DFT results

Ga2Al3P2As3 [No. 160], +2% axial strain in the [1-100] direction / GGA-PBEsol (remark: doubtful) / electron effective mass: 0.13 m₀
Ga2AlAs2Sb [No. 44] / HSE06@PBE / calculated E_g: 1.10 eV
MgH2MoO5 [P-1], +2% uniaxial strain along [001] / LDA / calculated E_g^dir: 3.950 eV
Hf2VN3 [No. 164], (11-20) biaxial strain, ε = -1.2% / r²SCAN / cell volume per atom: 10.6 A^3/atom
MgTi4O8 [R-3m], -0.8% biaxial strain in the (0001) plane / r²SCAN / lattice parameter a: 5.938 Å / cell length c: 14.22 Å / theoretical density: 3.944 g/cm^3 / average nearest-neighbor distance: 1.995 Å / shortest center-to-vertex distance in the Mg coordination polyhedron: 2.128 Å / longest Mg bond length in the first coordination shell: 2.128 Å
LiBiV4O12 [No. 2] / CHGNet 0.3.0+D3(BJ) (machine-learned potential) / cell volume per atom: 11.9 A^3/atom
B2AsSb [No. 115], +2% biaxial strain in (001), no Poisson relaxation / LDA / lowest q = 0 optical phonon frequency ν_opt (minus sign if imaginary): 155.7 cm-1
wurtzite LiI / GGA-PBEsol / lowest q = 0 optical phonon frequency ν_opt (minus sign if imaginary): 28.89 cm-1 / ε_∞ (isotropic average): 3.286 / direction-averaged n(0): 1.813 / signed birefringence (n_ε − n_ω): 0.014 [observed: LiI (NaCl type, Fm-3m): refractive index 1.955 (at 589 nm, 291 K); LiI (phase not stated): electronic permittivity 3.8 (from n squared)]
PtPd5Si3 [No. 38], +2.25% axial strain in the [001] direction / SevenNet-0 (machine-learned potential) / E(ε) − E(0): 1.490 meV atom⁻¹ / σ (uniaxial, tension positive): 1.452 GPa
MnTe [No. 194], under an applied pressure of 2 GPa / GGA-PBEsol / lattice parameter a: 3.925 Å / cell length c: 6.131 Å / theoretical density: 7.410 g/cm^3 / average nearest-neighbor distance: 2.736 Å / shortest center-to-vertex distance in the Mn coordination polyhedron: 2.736 Å / longest Mn bond length in the first coordination shell: 3.065 Å [observed: MnTe (P63/mmc) at ambient pressure: a = 4.15, c = 6.76 Å (diffraction); MnTe (hexagonal, P63/mmc) at ambient pressure: density 6 g/cm³ (298 K)]
KLi2CuO2 [I4mm] / MS2 (remark: doubtful) / hole eff. mass (directional harmonic avg.): 2.314 m₀
CsCl-type ErZn, -1% axial strain in the [110] direction / r2SCAN+D4 / magnetic moment: 1.44 μB/atom
PdNiGe4 [R-3m] / PET-OMat-S (machine-learned potential) / stiffness matrix element C44: 26.98 GPa / Poisson's ratio (Voigt–Reuss–Hill average): 0.377 / polycrystalline longitudinal elastic wave velocity v_l: 4.167 km/s / polycrystalline transverse sound velocity: 1.851 km/s / θ_D from elastic constants: 241.0 K
wurtzite ZnTe [No. 186] / WC / calculated E_g: 1.22 eV [observed: ZnTe (P63mc): band gap 2.3 eV (nanostructure, micro-photoluminescence of single nanowires at room temperature)]
L12 Ni3Pt [Pm-3m] / GGA-PBE / bulk modulus B_0: 204 GPa
Ni2InSn [Fm-3m], +2% biaxial strain in the (001) plane, other dimensions held / vdW-DF-cx / electronic density of states near the Fermi level (within about 0.2 eV): 0.341 states/eV per atom / average Fermi velocity: 7.668 10⁵ m/s / E(ε) − E(0): 9.793 meV atom⁻¹ / average in-plane stress (tensile positive): 4.946 GPa
tetragonal SrC2 [I4/mmm], +1.5% uniaxial strain along [110] / PBEsol+D4 / calculated E_g^dir: 2.232 eV
MgHgF4 [Cmmm] / SevenNet-l3i5 (machine-learned potential) / lowest q = 0 optical phonon frequency ν_opt (minus sign if imaginary): 33.06 cm-1
HgGeO3 [No. 155] / LAK (remark: doubtful: the gap is so narrow that the bands may be crossed or inverted) / calculated E_g^dir: 0.271 eV
A15 Mo3Pt, -2.4% axial strain along [111] at fixed cross-section / WC / electronic density of states near the Fermi level (within about 0.2 eV): 0.962 states/eV per atom
KMnAs [P4/nmm] / GGA-PBE / cell volume per atom: 25.3 A^3/atom
rock-salt CaO [Fm-3m], +1% biaxial strain in the (001) plane / HSE / calculated E_g^dir: 5.736 eV [observed: unstrained CaO (Fm-3m): smallest direct gap 7.08 eV (assigned to Γ though others put the least direct gap at X, at an unstated temperature)]
MgSiAs2O8 [No. 38], +2% axial strain in the [010] direction / r²SCAN (remark: doubtful) / hole eff. mass (directional harmonic avg.): 2.906 m₀
rhombohedral Sb2Se3 / r²SCAN / calculated E_g: 0.00 eV [observed: Sb2Se3 (orthorhombic, Pnma): band gap 1.2 eV (0 K, approximate)]
MnGa4 [No. 229], -1% axial strain in the [110] direction / GGA-PBE / cell volume per atom: 17.6 A^3/atom
YTaO4 [No. 65] / SevenNet-0 (machine-learned potential) / lowest q = 0 optical phonon frequency ν_opt (minus sign if imaginary): -51.09 cm-1
ordered Sn0.1Si0.4Ge0.5 [No. 160], (0001) biaxial strain, ε = -2% / GGA-PBE / cell volume per atom: 22.7 A^3/atom
Mg2CdZn5O8 [No. 160] / GGA-PBEsol (remark: doubtful: it includes the strain energy of another functional's geometry) / formation energy: -1.70 eV per atom
TiWO5 [Pmn21], +1% biaxial strain in the (010) plane / GGA-PBEsol / E(ε) − E(0): 2.921 meV atom⁻¹ / average in-plane stress (tensile positive): 3.867 GPa
ZnSnO3 [No. 155], under an applied pressure of 7.5 GPa / r²SCAN / cell volume per atom: 10.9 A^3/atom
Pt5CoAl6 [No. 65] / PET-OMat-S (machine-learned potential) / cell volume per atom: 14.3 A^3/atom
cubic BaZrO3 [No. 221], (111) biaxial strain, ε = +2% / GGA-PBEsol / calculated E_g: 2.87 eV [observed: unstrained BaZrO3 (Pm-3m): band gap 5.1 eV (powder, UV-vis diffuse reflectance)]